- CdHg₅Se₂Te₄ (space group Cm, monoclinic), at 2 GPa: r²SCAN (remark: without LO-TO splitting) highest-frequency Γ mode without LO–TO splitting 174 1/cm
- MnPbRhTi (space group F-43m, cubic): GGA-PBEsol (remark: without LO-TO splitting) highest-frequency Γ mode without LO–TO splitting 220 1/cm
- Bi₂BrClMg₂S₄ (space group Cm, monoclinic): r2SCAN+D4 (remark: without LO-TO splitting) highest-frequency Γ mode without LO–TO splitting 344 1/cm
- Cd₄S₅Sn (space group I4/mmm, tetragonal): PET-MAD-S 1.6 (machine-learned potential) (remark: without LO-TO splitting) highest-frequency Γ mode without LO–TO splitting 276 1/cm
- rock salt AsIn (space group Fm-3m, cubic), -1.5% uniaxial strain along [110]: optB88-vdW (remark: without LO-TO splitting) highest-frequency Γ mode without LO–TO splitting 112 1/cm; vs observed: unstrained AsIn (zinc blende, F-43m): highest zone-centre phonon 218.7 cm⁻¹ (300 K, micro-Raman backscattering)
- AsOsPd (space group F-43m, cubic): PET-OMat-S (machine-learned potential) (remark: without LO-TO splitting) highest-frequency Γ mode without LO–TO splitting 237 1/cm
- CaScTaPt2 (space group I-4m2): GGA-PBEsol (remark: without LO-TO splitting) highest-frequency Γ mode without LO–TO splitting 277 1/cm
- defect chalcopyrite CdIn₂Te₄ (space group I-4, tetragonal), at 4 GPa: GGA-PBEsol (remark: without LO-TO splitting) highest-frequency Γ mode without LO–TO splitting 194 1/cm; vs observed: CdIn2Te4 (I-42m) at ambient pressure: highest zone-centre phonon 169 cm⁻¹ (infrared reflectivity)
- BeMgTe₄Zn₂ (space group P-42m, tetragonal): GGA-PBEsol (remark: without LO-TO splitting) highest-frequency Γ mode without LO–TO splitting 417 1/cm
- S₂Zr (space group R-3m, rhombohedral): optB88-vdW (remark: without LO-TO splitting) highest-frequency Γ mode without LO–TO splitting 321 1/cm; vs observed: S2Zr (P-3m1): highest zone-centre phonon 335 cm⁻¹ (Raman at room temperature)
- zinc blende InN, -4.5% biaxial strain in the (110) plane, other dimensions held: GGA-PBEsol (remark: without LO-TO splitting) highest-frequency Γ mode without LO–TO splitting 536 1/cm; vs observed: InN (F-43m): highest zone-centre phonon 457 cm⁻¹ (film, Raman scattering)
- Cd2Pb2BiAs3 (space group C2): GGA-PBEsol (remark: without LO-TO splitting) highest-frequency Γ mode without LO–TO splitting 196 1/cm